Calculated properties

According to r²SCAN, In1 P1 Sr1 [P4/nmm, tetragonal] has an elastic constant C33 of 90.25 GPa, an elastic constant C44 of 19.49 GPa, a Poisson's ratio (Hill average) of 0.223, a longitudinal speed of sound in a polycrystal of 4.067 km/s, a transverse speed of sound in a polycrystal of 2.427 km/s and an elastic Debye temperature of 260.0 K.
At the r2SCAN+SOC level, the point defect V$_{\mathrm{Si}}^{0}$ in Al3 Si1 Sr1 [I4mm, tetragonal] (45-site supercell, all Δμ = 0 relative to the elemental phases) (remark: doubtful: it includes the strain energy of another functional's geometry) shows a formation energy of 1.02 eV.
At the r2SCAN+D3(BJ) level, a sheet of ZrSn4S10 [C2/m] (2 layers) shows a hole mass (harmonic mean over directions) of 0.408 m_e.
At the r2SCAN+rVV10 level, the point defect v$_{\mathrm{Ta}}^{0}$ (site 4 of 5) in C1 N5 Ta5 V1 [P3m1, trigonal] (48-site supercell, all Δμ = 0 relative to the elemental phases) shows a formation energy of 4.18 eV.
At the GGA-PBEsol level, the (11$\bar{2}$0) face of Co1 Cu1 Ir1 Rh1 [P3m1, trigonal] (4.0 Å thick layer) shows a magnetic moment of 0.61 μB per atom.
At the GGA-PBEsol level, the point defect I$_{\mathrm{Se}}$ in Ca1 La2 Se4 [I$\bar{4}$2d, tetragonal] (substituted fraction x = 1/16) shows a substitution energy of 1.45 eV.
According to PBEsol+DMFT, the (110) face of Cr1 N5 Ti4 [I4/mmm, tetragonal] (8.4 Å thick layer) (remark: not the ground state) has a calculated band gap of 0.00 eV.
At the HSE level, the point defect Hg$_{\mathrm{Ga}}$ (site 4 of 5) in As3 Ga5 In1 Sb3 [P1, triclinic] (substituted fraction x = 1/20) shows a calculated widest gap near the Fermi level of 0.420 eV and a calculated gap between filled and empty levels of 0.000 eV.
At the HSE level, the (10$\bar{1}$1) face of Mo6 V1 [R$\bar{3}$m, rhombohedral] (7.5 Å thick layer) shows a density of states within about 0.2 eV of the Fermi level of 0.591 states/eV per atom.
At the HISS level, a slab model of the (11$\bar{2}$0) surface of O7 P1 V3 (≈8-Å-thick layer with the outermost V substituted by Mn, indices in the ordered crystal's lattice basis) shows a largest spin moment on one atom of 4.264 μB.
According to GGA-PBEsol, the point defect Bi$_{\mathrm{Cd}}$ in cadmium selenide [Fm$\bar{3}$m, cubic] (substituted fraction x = 1/16) has a lattice constant a of 5.657 Å, a mean distance from the doped site to its 6 nearest neighbours of 2.879 Å and a change in volume per atom of 1.559 %.
At the GGA-PBEsol level, the (110) face of Cu1 Ga1 Zr1 [F$\bar{4}$3m, cubic] (12.5 Å thick layer) shows a work function of 3.96 eV.
According to HSE12s, the (110) surface of GdCuS2 [P21/c] (9.3 Å film) has an ionization energy of 5.28 eV.
When Al1 Ga1 O3 (alloy, R-3c) is measured, the band gap is 6.45 eV (film, XPS energy-loss onset). According to GGA-PBEsol, the point defect Hg$_{\mathrm{Ga}}$ (site 2 of 3) in Al1 Ga1 O3 [Cm, monoclinic] (substituted fraction x = 1/9) has a calculated widest gap near the Fermi level of 1.872 eV and a calculated gap between filled and empty levels of 0.219 eV.
According to DFT-LDA, the (010) surface of Sr2Ag2In [C2/c] (9.1 Å film) has a density of states within about 0.2 eV of the Fermi level of 0.588 states/eV per atom.
At the GGA-PBEsol level, Co1 O2 Zn1 [Pc, monoclinic] shows a lattice constant a of 3.157 Å, a lattice constant b of 5.592 Å and a lattice constant c of 6.051 Å.
According to PET-OMat-S (machine-learned potential), the point defect V$_{\mathrm{Ni}}^{0}$ in Ni2 W1 [Immm, orthorhombic] (supercell of 27 atoms, under nickel-rich conditions) has a formation energy of 2.29 eV.
At the PET-OMat-S (machine-learned potential) level, Ga5 P3 Sb2 [Imm2, orthorhombic] shows a volume of 24.2 Å³ per atom.
According to HSE, the point defect V$_{\mathrm{Cl}}^{0}$ in a sheet of cobalt(III) chloride (simulation box of 32 atoms) has a net spin moment of the cell of 3 μB and a largest spin moment on one atom of 2.603 μB.
According to GGA-PBEsol, the point defect V$_{\mathrm{Ru}}^{0}$ in Mn4 Ru1 Ta1 [F$\bar{4}$3m, cubic] (simulation box of 24 atoms) (remark: doubtful: the average over energy may be far from the value at the Fermi level itself, and can even change the other way) has a density of states within about 0.4 eV of the Fermi level of 1.294 states/eV per atom.
According to r²SCAN, Pt3 Rh2 V3 [Pm, monoclinic] (remark: doubtful) has an energy of mixing from V3Rh5 and V3Pt5 in the Amm2 structure of -38.35 meV/atom.
According to DD-RSH-CAM, Ag1 Ba1 Bi1 Te3 [P2$_{1}$/m, monoclinic] has a calculated widest gap near the Fermi level of 1.367 eV and a calculated gap between filled and empty levels of 1.367 eV.
According to r2SCAN+D3(BJ), the point defect Mg$_{\mathrm{Bi}}$ in demicheleite-(Cl) (bismuth sulfochloride) [Pnma, orthorhombic] (doped with 12.5% magnesium) has a lattice constant a of 8.407 Å, a lattice constant b of 3.984 Å, a lattice constant c of 9.055 Å, a mean distance from the doped site to its 5 nearest neighbours of 2.580 Å and a change in volume per atom of -2.064 %.
At the optB86b-vdW level, the (11-20) surface of MgCu2Se2 [R-3m] (3.9 Å film) shows an ionization energy of 5.11 eV.
According to SG4, the (010) surface of NbNiGe [Pnma] (7.5 Å film) has a density of states within about 0.2 eV of the Fermi level of 0.914 states/eV per atom.
At the r²SCAN level, the point defect Zn$_{\mathrm{Cd}}$ (site 1 of 6) in Cd6 Mg1 Te7 [R3m, rhombohedral] (substituted fraction x = 1/18) shows a lattice constant a of 4.614 Å, a lattice constant c of 79.04 Å, a mean distance from the doped site to its 4 nearest neighbours of 2.681 Å and a change in volume per atom of -0.962 %.
At the HSE level, the (11$\bar{2}$0) face of In2 La2 Ni1 Pt3 [P3m1, trigonal] (6.9 Å thick layer) (remark: doubtful: it includes the strain energy of another functional's geometry) shows a surface energy of 1.14 J/m².
According to r2SCAN+SOC, Ag1 In1 Pt1 Sc1 [F$\bar{4}$3m, cubic] has a density of states within about 0.2 eV of the Fermi level of 0.467 states/eV per atom and a mean Fermi velocity of 5.667 10⁵ m/s.
At the HSE level, the point defect Zn$_{\mathrm{Al}}$ (next to 8 Al, 1 Mo, 1 Ti and 2 W) in Al9 Mo1 Ti1 W1 [Fmm2, orthorhombic] (substituted fraction x = 1/27) shows a substitution energy of -0.12 eV.
At the r2SCAN+SOC level, the point defect V$_{\mathrm{Pt}}^{0}$ (11-fold site) in P1 Pt5 Sn1 [P4/mmm, tetragonal] (28-site supercell, all Δμ = 0 relative to the elemental phases) (remark: doubtful: it includes the strain energy of another functional's geometry) shows a formation energy of 0.42 eV.
At the r²SCAN level, Hf4Ta2Al3C3 [C2/c] shows a density of states within about 0.4 eV of the Fermi level of 0.311 states/eV per atom.
At the HSE06+D3(BJ) level, Ga4 S1 Se3 [P$\bar{6}$m2, hexagonal] shows a calculated widest gap near the Fermi level of 1.789 eV and a calculated gap between filled and empty levels of 1.789 eV.